Computed values

DFT (PBEsol) run on Rb₂V₂BrCl₅ in No. 38 (remark: not the ground state; doubtful) finished: largest single-site spin moment (m_max) = 1.885 Bohr magnetons, enthalpy of mixing ΔH_mix from the P63/mmc end members RbVBr₃ and RbVCl₃ = 2.069 meV per atom
rVV10 run on CuSiSO2 in Pmc21 (remark: doubtful: the k-mesh, or the interpolation on it, may be too coarse) finished: largest single-site spin moment (m_max) = 0.235 Bohr magnetons
HISS run on Fe₆SnSi in No. 123 finished: largest single-site spin moment (m_max) = 3.153 Bohr magnetons
HSE06 hybrid DFT run on NaTbO₂ in No. 141, (001) biaxial strain, ε = -0.5% finished: largest single-site spin moment (m_max) = 5.882 Bohr magnetons
r²SCAN+rVV10 run on kagome-staircase Ni₃V₂O₈ finished: largest single-site spin moment (m_max) = 1.635 Bohr magnetons [expt.: ordered moment 2.28 μB (single crystal, for Ni, 0.1 K, single-crystal neutron diffraction)]
DFT (PBEsol) run on Cs₂PuCl₆ in No. 164, (11-20) biaxial strain, ε = +0.8% finished: largest single-site spin moment (m_max) = 3.954 Bohr magnetons, strain energy = 0.305 meV per atom, average in-plane stress (σxx + σyy)/2 (tensile > 0) = 0.188 GPa
r²SCAN+D3(BJ) run on V2S3Se in Pm, on the lattice of Mo2S3Se finished: largest single-site spin moment (m_max) = 1.006 Bohr magnetons
PBEsol+U run on CuNiGe₃O₈ in No. 8 finished: largest single-site spin moment (m_max) = 1.815 Bohr magnetons
DD-r²SCANH run on hexagonal Gd₂O₃ in No. 164 finished: largest single-site spin moment (m_max) = 6.936 Bohr magnetons
PBEsol+SOC run on SrTiF₅ in No. 15 finished: largest single-site spin moment (m_max) = 0.892 Bohr magnetons, largest orbital moment magnitude on any atom = 0.035 Bohr magnetons
HSE06 hybrid DFT run on Sr₂Mn₂OSe₂F₂ in No. 139, under an applied pressure of 12 GPa finished: largest single-site spin moment (m_max) = 4.227 Bohr magnetons
vdW-DF2 run on V₂S₅ in No. 15 finished: largest single-site spin moment (m_max) = 2.047 Bohr magnetons
HSE06 hybrid DFT run on NiSiO₃ in No. 148, under uniaxial strain of -2.25% in the [0001] direction, other dimensions fixed finished: largest single-site spin moment (m_max) = 1.733 Bohr magnetons, strain energy = 5.697 meV per atom, uniaxial stress σ (positive in tension) = -9.462 GPa
HSE06 hybrid DFT run on rutile VO2 in P42/mnm, -1% uniaxial strain along [110] finished: largest single-site spin moment (m_max) = 0.891 Bohr magnetons, strain energy = 1.502 meV per atom, uniaxial stress σ (positive in tension) = -5.012 GPa
optPBE-vdW run on RuNO₂F₆ in No. 65, under an applied pressure of 6 GPa finished: largest single-site spin moment (m_max) = 2.061 Bohr magnetons
PBEsol+SOC run on Gadox (Gd₂O₂S) finished: largest single-site spin moment (m_max) = 6.736 Bohr magnetons, largest orbital moment magnitude on any atom = 0.018 Bohr magnetons [expt.: ordered moment 6.78 μB (powder, for Gd, 1.8 K, magnetisation plateau above 12 T)]
HSE06 hybrid DFT run on SrMoF₆ in No. 12, (100) biaxial strain, ε = +0.75% finished: largest single-site spin moment (m_max) = 1.256 Bohr magnetons
v2-sregTM run on Ca₂AlCoO₅ in No. 1 (remark: not the ground state) finished: largest single-site spin moment (m_max) = 2.873 Bohr magnetons
DSH run on Cd2MnI5Cl in Cm, +3% uniaxial strain along [100] finished: largest single-site spin moment (m_max) = 4.704 Bohr magnetons
OFR2 run on Mn₂SnS₄ in No. 65 finished: largest single-site spin moment (m_max) = 4.286 Bohr magnetons
r2SCAN meta-GGA run on VH₄O₂Cl₂ in No. 12 (remark: not the ground state) finished: largest single-site spin moment (m_max) = 2.407 Bohr magnetons
HSE06 hybrid DFT run on KCoO₂ in No. 129 (remark: not the ground state) finished: largest single-site spin moment (m_max) = 2.925 Bohr magnetons
AM05 run on PtNi₃O₆ in No. 146, (0001) biaxial strain, ε = +3% finished: largest single-site spin moment (m_max) = 1.254 Bohr magnetons
PBEsol+U run on SrVF6 in R-3m, +2% biaxial strain in the (11-20) plane finished: largest single-site spin moment (m_max) = 0.972 Bohr magnetons